Computed values

compound	symmetry	case	functional	remark	result	experiment
chalcopyrite ZnSnAs2	I-42d	-	PBE+D3	-	longitudinal sound velocity 4.30 km s⁻¹; transverse speed of sound 2.39 km s⁻¹; T_D 268 K	transverse speed of sound 2.49 km/s, Debye temperature 271 K (chalcopyrite, calorimetric, 0 K value, low-temperature specific heat)
Ag	-	-	LAK	-	bulk modulus K 66 GPa	bulk modulus 100.7 GPa (298 K, isothermal)
hcp Ho	-	-	rVV10	-	atomic volume 31 Å³/atom	volume 31.12 Å³/atom (diffraction)
zircon-type HoVO4	-	-	DFT (PBEsol)	4f levels left out	calculated lowest direct bandgap 2.92 eV	band gap 3.79 eV (optical absorption)
potassium red bronze (KMo3O9)	-	-	LAK	-	E_form -2.2 eV per atom	-
CaZn2	Imma	-	vdW-DF2	-	E_form -0.4 eV per atom	formation enthalpy -22.5 kcal/mol (298 K)
delta-Y2S3	-	single point on the r2SCAN geometry	G0W0 from HSE06	-	calculated band gap 3.1 eV	band gap 2.58 eV (monoclinic)
Ta4AlC3	P63/mmc	-	vdW-DF-cx	-	shear modulus (isotropic average) 155 GPa; E_iso 386 GPa; polycrystalline Poisson's ratio ν 0.242; elastic constant C11 472 GPa; elastic constant C12 139 GPa; elastic constant C13 149 GPa	shear modulus 132 GPa (β, 413 MAX phase), Young's modulus 324 GPa (β, 413 MAX phase), Poisson's ratio 0.23 (β)
Pb3Bi(PO4)3	No. 9	-	HSE06 hybrid DFT	-	atomic volume 15 Å³/atom	-
B2 YCu	-	single point on the r2SCAN geometry	RPA	-	E_form -0.2 eV per atom	formation enthalpy -39 kJ/mol
CeCoIn5	P4/mmm	-	revPBE+D3	-	shear modulus (isotropic average) 47.4 GPa; E_iso 118 GPa; polycrystalline Poisson's ratio ν 0.241; elastic constant C11 140 GPa; elastic constant C12 39.3 GPa; elastic constant C13 45.8 GPa	-
double perovskite Ba2YbTaO6	-	-	HSE06 hybrid DFT	-	calculated lowest direct bandgap 4.99 eV	-
Pb7Bi4Se13	No. 12	-	PBE0	-	calculated lowest direct bandgap 1.63 eV	band gap 0.29 eV (monoclinic)
zircon-type LuVO4	I41/amd	on the r2SCAN structure	HSE06 hybrid DFT	-	calculated lowest direct bandgap 4.48 eV	band gap 3.79 eV (normal-incidence reflectance maximum)
Cu	-	-	DFT (PBE)	-	longitudinal sound velocity 4.87 km s⁻¹; transverse speed of sound 2.41 km s⁻¹; T_D 346 K	longitudinal speed of sound 4.76 km/s (293 K, ultrasonic), transverse speed of sound 2.33 km/s (293 K, ultrasonic), Debye temperature 343 K (low-temperature value)
Al	-	-	optB88-vdW	-	atomic volume 17 Å³/atom	volume 16.41 Å³/atom (diffraction)
karelianite (V2O3)	-	-	RPBE	-	longitudinal sound velocity 8.01 km s⁻¹; transverse speed of sound 4.34 km s⁻¹; T_D 662 K	longitudinal speed of sound 7.517 km/s (α-Al2O3 type (trigonal), single crystal, 273 K, Hill average, ultrasonic pulse), transverse speed of sound 4.058 km/s (α-Al2O3 type (trigonal), single crystal, 273 K, Hill average, ultrasonic pulse), Debye temperature 625.2 K (α-Al2O3 type (trigonal), single crystal, 298 K, from elastic constants, from Hill average moduli, ultrasonic pulse)
huntite-type GdFe3(BO3)4	-	-	BLYP	-	E_form -2.2 eV per atom	-
rhodochrosite (MnCO3)	R-3c	-	RPBE, Reuss's bound, as under hydrostatic pressure	-	bulk modulus K 80 GPa	bulk modulus 107 GPa
Rb4Ge(P2S6)2	No. 15	-	r2SCAN meta-GGA	-	E_form -0.8 eV per atom	-
filled skutterudite CeFe4P12	No. 204	-	r²SCAN+D4	-	site-resolved spin magnetic moment of Ce 0.00 μ_B	-
calcite-type CoCO3	-	-	revPBE+D3	D3 may have made this false	calculated band gap 0.6 eV	-
A15 V3Si	Pm-3n	-	vdW-DF2	-	site-resolved spin magnetic moment of V 0.00 μ_B	-
Mg2Pb	No. 225	-	PET-OMATPES (a learned potential that was trained on r²SCAN), at its own relaxed structure and not DFT's	-	E_form -0.2 eV per atom	formation enthalpy -12.6 kcal/mol
TiBr2	No. 164	-	AM05	it relaxed far from the starting structure	magnetic moment per atom 0.0 μ_B/atom	-
cubic Li2S	-	-	rev-vdW-DF2	-	E_form -1.4 eV per atom	formation enthalpy -440 kJ/mol (298 K, thermochemical tables)
ordered In0.5Al0.5P	No. 122	-	revPBE	-	E_form -0.4 eV per atom	-
InI	No. 63	-	HSEsol	of the electrons alone, at long wavelengths	refractive index 3.03; Δn 0.277	-
MnGeP2	I-42d	-	PBE+D3	D3 may have made this false	site-resolved spin magnetic moment of Mn 3.23 μ_B	-
rock-salt RbI	No. 225	-	rVV10	-	shear modulus (isotropic average) 5.75 GPa; E_iso 15.1 GPa; polycrystalline Poisson's ratio ν 0.309; elastic constant C11 34.3 GPa; elastic constant C12 2.6 GPa; elastic constant C13 2.6 GPa	shear modulus 5 GPa, Young's modulus 13 GPa (polycrystal, 298 K), Poisson's ratio 0.303 (rock salt, 298 K, Hill average of measured single-crystal constants, ultrasonic pulse), C11 26.5 GPa (cubic, single crystal, 260 K), C12 3.7 GPa (295 K)
rock-salt RbCl	No. 225	-	r2SCAN meta-GGA	-	atomic volume 36 Å³/atom	volume 35.60 Å³/atom (diffraction)
wurtzite CdS	-	-	r²SCAN+D3	-	static relative permittivity 9	static permittivity 9.12